SrCaNb<sub>2</sub>O<sub>6</sub> (No. 123) was studied in SevenNet-0 (machine-learned potential), where its shear modulus (Hill average) equals 62.39 GPa, its Young's modulus (Hill average) equals 167.6 GPa, its elastic constant C11 equals 331.6 GPa, its elastic constant C12 equals 101.3 GPa, its elastic constant C13 equals 101.3 GPa and its elastic constant C33 equals 336.1 GPa.
PbZnTe2 (R-3m) was studied in MACE-MPA-0 (machine-learned potential), where its shear modulus (Hill average) equals 10.49 GPa, its Young's modulus (Hill average) equals 29.22 GPa, its elastic constant C11 equals 55.16 GPa, its elastic constant C12 equals 43.66 GPa, its elastic constant C13 equals 34.65 GPa and its elastic constant C33 equals 73.38 GPa.
Within PET-OMat-S (machine-learned potential), In<sub>2</sub>GaAlN<sub>4</sub> (No. 156) is found to have a shear modulus (Hill average) of 72.90 GPa, a Young's modulus (Hill average) of 186.8 GPa, an elastic constant C11 of 240.5 GPa, an elastic constant C12 of 91.72 GPa, an elastic constant C13 of 82.53 GPa and an elastic constant C33 of 288.4 GPa.
HfTi<sub>2</sub>Nb<sub>2</sub>N<sub>5</sub> (No. 166) was studied in PET-MAD-S 1.6 (machine-learned potential), where its shear modulus (Hill average) equals 123.7 GPa, its Young's modulus (Hill average) equals 317.0 GPa, its elastic constant C11 equals 385.9 GPa, its elastic constant C12 equals 134.5 GPa, its elastic constant C13 equals 190.6 GPa and its elastic constant C33 equals 376.5 GPa.
Within PET-OMat-S (machine-learned potential), Ag<sub>3</sub>Zn<sub>3</sub>Ga<sub>2</sub> (No. 25) is found to have a shear modulus (Hill average) of 20.39 GPa, a Young's modulus (Hill average) of 55.85 GPa, a Poisson's ratio (Hill average) of 0.369, a longitudinal speed of sound in a polycrystal of 3.461 km/s, a transverse speed of sound in a polycrystal of 1.574 km/s and an elastic Debye temperature of 207.0 K.
Ge<sub>2</sub>HfZrO<sub>6</sub> (No. 160) was studied in SevenNet-0 (machine-learned potential), where its shear modulus (Hill average) equals 37.42 GPa, its Young's modulus (Hill average) equals 99.27 GPa, its elastic constant C11 equals 186.5 GPa, its elastic constant C12 equals 99.78 GPa, its elastic constant C13 equals 58.76 GPa and its elastic constant C33 equals 106.4 GPa.
Within LDA, Si (No. 206) (remark: doubtful) is found to have a shear modulus (Hill average) of 61.04 GPa, a Young's modulus (Hill average) of 149.5 GPa, a Poisson's ratio (Hill average) of 0.224, a Vickers hardness (empirical estimate) of 9.217 GPa, a longitudinal speed of sound in a polycrystal of 8.095 km/s and a transverse speed of sound in a polycrystal of 4.827 km/s. Experimentally, Si (Fd-3m) has a shear modulus of 66.6 GPa (isotropic aggregate from single-crystal elastic data), a Young's modulus of 179 GPa (single crystal, 298 K, whisker), a Vickers hardness of 12 GPa, a longitudinal speed of sound of 8490 m/s (typical value) and a transverse speed of sound of 5.34 km/s. Experimentally, Si (phase not stated) has a Poisson's ratio of 0.22 (isotropic average).
HfNiSi (F-43m) was studied in PET-OMat-S (machine-learned potential), where its shear modulus (Hill average) equals 94.28 GPa, its Young's modulus (Hill average) equals 236.3 GPa, its elastic constant C11 equals 293.8 GPa, its elastic constant C12 equals 92.59 GPa, its elastic constant C44 equals 90.29 GPa and its Poisson's ratio (Hill average) equals 0.253.
Within MACE-MPA-0 (machine-learned potential), PdPtTe<sub>2</sub> (No. 164) is found to have a shear modulus (Hill average) of 18.05 GPa, a Young's modulus (Hill average) of 51.27 GPa, an elastic constant C11 of 136.4 GPa, an elastic constant C12 of 99.64 GPa, an elastic constant C13 of 84.80 GPa and an elastic constant C33 of 147.5 GPa.
Within vdW-DF-cx, w-BN (P63mc) is found to have a shear modulus (Hill average) of 383.2 GPa, a Young's modulus (Hill average) of 860.3 GPa, an energy relative to the P-6m2 structure of -97.49 meV/atom, a Poisson's ratio (Hill average) of 0.122 and a Vickers hardness (empirical estimate) of 57.87 GPa. Measurements on it find a Knoop hardness of 34 GPa (wurtzite (w-BN)). Measurements on BN (cubic (c-BN), F-43m) find a shear modulus of 405 GPa. Measurements on BN (cubic, F-43m) find a Poisson's ratio of 0.12. Measurements on BN (phase not stated) find a Young's modulus of 33.8 GPa (ceramic, 298 K, perpendicular to grain).
Ba<sub>2</sub>AlTaO<sub>6</sub> (No. 123) was studied in PET-OMat-S (machine-learned potential), where its shear modulus (Hill average) equals 100.5 GPa, its Young's modulus (Hill average) equals 247.3 GPa, its elastic constant C11 equals 296.7 GPa, its elastic constant C12 equals 94.79 GPa, its elastic constant C13 equals 104.4 GPa and its elastic constant C33 equals 196.0 GPa.
Within SevenNet-l3i5 (machine-learned potential), Li<sub>4</sub>SnH<sub>4</sub> (No. 87) (remark: doubtful: it relaxed to a cell whose proportions differ from the given one's by over 8%) is found to have a shear modulus (Hill average) of 19.64 GPa, a Young's modulus (Hill average) of 50.73 GPa, an elastic constant C11 of 59.47 GPa, an elastic constant C12 of 20.37 GPa, an elastic constant C13 of 36.96 GPa and an elastic constant C33 of 65.74 GPa.
Within MACE-MPA-0 (machine-learned potential), C15 NaPt2 (Fd-3m) (at 2.5 GPa) is found to have a shear modulus (Hill average) of 62.99 GPa, a Young's modulus (Hill average) of 163.7 GPa, an elastic constant C11 of 196.5 GPa, an elastic constant C12 of 105.4 GPa, an elastic constant C44 of 78.33 GPa and a Poisson's ratio (Hill average) of 0.299.
Within MACE-MPA-0 (machine-learned potential), AuAgIn<sub>8</sub> (No. 21) is found to have a shear modulus (Hill average) of 4.79 GPa, a Young's modulus (Hill average) of 13.83 GPa, a Poisson's ratio (Hill average) of 0.442, a longitudinal speed of sound in a polycrystal of 2.425 km/s, a transverse speed of sound in a polycrystal of 0.780 km/s and an elastic Debye temperature of 89.47 K.
InAl2AsSb2 (P3m1) was studied in LDA (remark: doubtful), where its shear modulus (Hill average) equals 26.07 GPa, its Young's modulus (Hill average) equals 67.69 GPa, its elastic constant C11 equals 92.23 GPa, its elastic constant C12 equals 42.55 GPa, its elastic constant C13 equals 31.61 GPa and its elastic constant C33 equals 107.1 GPa.
Within GFN1-xTB (tight binding), YGa<sub>5</sub>Al<sub>2</sub>O<sub>12</sub> (No. 146) is found to have a shear modulus (Hill average) of 27.14 GPa, a Young's modulus (Hill average) of 75.99 GPa, an elastic constant C11 of 196.0 GPa, an elastic constant C12 of 128.9 GPa, an elastic constant C13 of 74.96 GPa and an elastic constant C33 of 197.8 GPa.
GaSb was studied in MACE-MPA-0 (machine-learned potential), where its shear modulus (Hill average) equals 25.32 GPa, its Young's modulus (Hill average) equals 64.82 GPa, its elastic constant C11 equals 69.11 GPa, its elastic constant C12 equals 39.08 GPa, its elastic constant C44 equals 35.93 GPa and its Poisson's ratio (Hill average) equals 0.280. When GaSb (F-43m) is measured, the shear modulus is 35.4 GPa (zincblende, isotropic polycrystal average), the Young's modulus is 76 GPa (cubic, 298 K), the C11 is 88.3 GPa (300 K), the C12 is 41.43 GPa (zinc blende), the C44 is 43.3 GPa (zincblende, single crystal) and the Poisson's ratio is 0.248 (isotropic average of measured elastic constants).
metacinnabar (HgS) was studied in PBEsol, where its shear modulus (Hill average) equals 15.52 GPa, its Young's modulus (Hill average) equals 42.87 GPa, its elastic constant C11 equals 70.78 GPa, its elastic constant C12 equals 54.65 GPa, its elastic constant C44 equals 24.02 GPa and its Poisson's ratio (Hill average) equals 0.381. Measurements on it find a C11 of 81.3 GPa (cubic), a C12 of 62.2 GPa (β, 300 K) and a C44 of 26.4 GPa (β, 300 K).
Within PET-MAD-S 1.6 (machine-learned potential), ordered AgSn<sub>0.5</sub>Si<sub>0.5</sub> (No. 31) is found to have a shear modulus (Hill average) of 12.63 GPa, a Young's modulus (Hill average) of 35.75 GPa, a Poisson's ratio (Hill average) of 0.415, a longitudinal speed of sound in a polycrystal of 3.390 km/s, a transverse speed of sound in a polycrystal of 1.293 km/s and an elastic Debye temperature of 161.1 K.
ordered GeS<sub>0.5</sub>Se<sub>0.5</sub> (No. 166) was studied in LDA, where its shear modulus (Hill average) equals 52.86 GPa, its Young's modulus (Hill average) equals 127.7 GPa, its Poisson's ratio (Hill average) equals 0.208, its longitudinal speed of sound in a polycrystal equals 5.243 km/s, its transverse speed of sound in a polycrystal equals 3.184 km/s and its elastic Debye temperature equals 383.3 K.
Sc3GaN4 (Pmmm) was studied in PBEsol, where its shear modulus (Hill average) equals 141.9 GPa, its Young's modulus (Hill average) equals 348.3 GPa, its Poisson's ratio (Hill average) equals 0.227, its longitudinal speed of sound in a polycrystal equals 8.946 km/s and its transverse speed of sound in a polycrystal equals 5.314 km/s.
Ta2Nb2Si3Ge (Pm) was studied in PET-OMAD-S (machine-learned potential), where its shear modulus (Hill average) equals 62.20 GPa, its Young's modulus (Hill average) equals 166.5 GPa, its Poisson's ratio (Hill average) equals 0.339, its longitudinal speed of sound in a polycrystal equals 5.266 km/s, its transverse speed of sound in a polycrystal equals 2.602 km/s and its elastic Debye temperature equals 345.7 K.
Within PBE, VSiC<sub>2</sub> (No. 156) is found to have a shear modulus (Hill average) of 102.6 GPa, a Young's modulus (Hill average) of 264.0 GPa, an elastic constant C11 of 372.9 GPa, an elastic constant C12 of 128.3 GPa, an elastic constant C13 of 119.5 GPa and an elastic constant C33 of 369.2 GPa.
ordered In<sub>0.4</sub>Ga<sub>0.6</sub>P (No. 160) was studied in PET-OMat-S (machine-learned potential), where its shear modulus (Hill average) equals 38.88 GPa, its Young's modulus (Hill average) equals 97.61 GPa, its elastic constant C11 equals 122.0 GPa, its elastic constant C12 equals 39.01 GPa, its elastic constant C13 equals 33.59 GPa and its elastic constant C33 equals 142.2 GPa.
Within PET-MAD-S 1.6+D3(BJ) (machine-learned potential), Te (P3121) is found to have a shear modulus (Hill average) of 9.68 GPa, a Young's modulus (Hill average) of 25.37 GPa, an elastic constant C11 of 29.20 GPa, an elastic constant C12 of 11.72 GPa, an elastic constant C13 of 21.66 GPa and an elastic constant C33 of 48.33 GPa. Experiment gives it a shear modulus of 16 GPa (trigonal), a Young's modulus of 39 GPa, a C11 of 34.4 GPa (single crystal), a C12 of 8.6 GPa (trigonal, single crystal, constant electric field), a C13 of 25 GPa (trigonal, single crystal) and a C33 of 70.8 GPa (single crystal).
Within PET-MAD-S 1.6+D3(BJ) (machine-learned potential), Janus SnSSe is found to have a shear modulus (Hill average) of 20.51 GPa, a Young's modulus (Hill average) of 52.11 GPa, an elastic constant C11 of 116.2 GPa, an elastic constant C12 of 41.69 GPa, an elastic constant C13 of 14.33 GPa and an elastic constant C33 of 35.58 GPa.
Hg<sub>6</sub>S<sub>3</sub>SeTe<sub>2</sub> (No. 156) was studied in Stillinger-Weber (force field), where its shear modulus (Hill average) equals 17.03 GPa, its Young's modulus (Hill average) equals 46.13 GPa, its elastic constant C11 equals 72.66 GPa, its elastic constant C12 equals 41.82 GPa, its elastic constant C13 equals 40.41 GPa and its elastic constant C33 equals 86.23 GPa.
cubic double perovskite Cs<sub>2</sub>InSbBr<sub>6</sub> was studied in PBE, where its shear modulus (Hill average) equals 7.19 GPa, its Young's modulus (Hill average) equals 19.21 GPa, its elastic constant C11 equals 46.44 GPa, its elastic constant C12 equals 6.06 GPa, its elastic constant C44 equals 2.98 GPa and its Poisson's ratio (Hill average) equals 0.336.
Within MACE-MPA-0 (machine-learned potential), NbZr<sub>2</sub>O<sub>6</sub> (No. 164) is found to have a shear modulus (Hill average) of 86.60 GPa, a Young's modulus (Hill average) of 232.8 GPa, an elastic constant C11 of 362.5 GPa, an elastic constant C12 of 161.7 GPa, an elastic constant C13 of 220.0 GPa and an elastic constant C33 of 310.4 GPa.
Within PET-MAD-S 1.6 (machine-learned potential), wurtzite SiGe (P63mc) (started as wurtzite) is found to have a shear modulus (Hill average) of 48.92 GPa, a Young's modulus (Hill average) of 122.0 GPa, an elastic constant C11 of 151.3 GPa, an elastic constant C12 of 53.01 GPa, an elastic constant C13 of 33.36 GPa and an elastic constant C33 of 180.1 GPa.
Within PET-OMat-S (machine-learned potential), HfZrV<sub>2</sub>Si<sub>4</sub> (No. 6) is found to have a shear modulus (Hill average) of 95.02 GPa and a Young's modulus (Hill average) of 236.8 GPa.
Within SevenNet-l3i5 (machine-learned potential), NbO2 (Pa-3) is found to have a shear modulus (Hill average) of 58.74 GPa, a Young's modulus (Hill average) of 162.2 GPa, an elastic constant C11 of 310.3 GPa, an elastic constant C12 of 183.9 GPa, an elastic constant C44 of 55.97 GPa and a Poisson's ratio (Hill average) of 0.380. In the lab, NbO2 (tetragonal, I41/a) shows a shear modulus of 97.19 GPa (296 K, Hill average from single-crystal constants, ultrasonic pulse) and a Poisson's ratio of 0.318 (298 K, Hill average from single-crystal constants, ultrasonic pulse).